First-principles data

At the r2SCAN level, RbBaSrO6I in R3 (using the CsBaSrO6I cell parameters) (remark: without LO-TO splitting) shows a top zone-centre optical mode of 684 cm⁻¹.
At the LC-ωPBE level, CaBeZn2S4 in P3m1 shows a theoretical lowest direct bandgap of 8.230 eV.
According to PBEsol, AgGaC4N4 in P-43m has a theoretical lowest direct bandgap of 4.076 eV.
At the r2SCAN level, zincblende SiGe (remark: without LO-TO splitting) shows a top zone-centre optical mode of 416 cm⁻¹. In experiments on Si0.5Ge0.5 (diamond-type random alloy, Fd-3m), the highest zone-centre phonon is 490 cm⁻¹ (film, 300 K, Raman scattering).
At the r2SCAN+SOC level, Hf3TaIn8 in I4/mmm shows a volume per atom of 22.8 Å³/atom.
At the r2SCAN level, K2NaAu3C6 in C2/m shows a mean nearest-neighbour (NN) distance of sodium for a coordination number of 8 of 2.867 Å and a mean nearest-neighbour (NN) distance of potassium for a coordination number of 8 of 3.016 Å.
According to MACE-MPA-0 (machine-learned potential), HfW2NbSi4 in Pm has a GH of 70.03 GPa, a Young's modulus (Voigt–Reuss–Hill average) of 186.8 GPa, a νH of 0.333, a longitudinal wave velocity of the polycrystalline aggregate of 5.232 km s⁻¹, a polycrystalline shear wave velocity of 2.616 km s⁻¹ and a Debye temperature from elastic constants of 352.4 K.
According to PET-OMAD-S (machine-learned potential), SnSi5 in I-4m2 (+1.5% axial strain in the [001] direction) has a volume per atom of 22.2 Å³/atom.
According to PET-OMAD-S (machine-learned potential), Pb2Hg4STe5 in P3m1 has a ΔHf of -0.11 eV atom⁻¹.
According to MACE-MPA-0 (machine-learned potential), AgAlS2 in R-3m (-1.2% uniaxial strain along [1-100]) has a volume per atom of 20.0 Å³/atom. Experimentally, unstrained AgAlS2 (P3m1) has a volume of 18.14 Å³/atom (diffraction).
According to PBEsol, LiO4Cl in I-42m (remark: doubtful) has a directional harmonic mean hole mass ⟨1/mh*⟩⁻¹ of 4.452 m_e.
According to PBEsol, FeRh2In in Fm-3m has a lowest zone-center optical phonon frequency (negative if imaginary) of 152.2 cm⁻¹.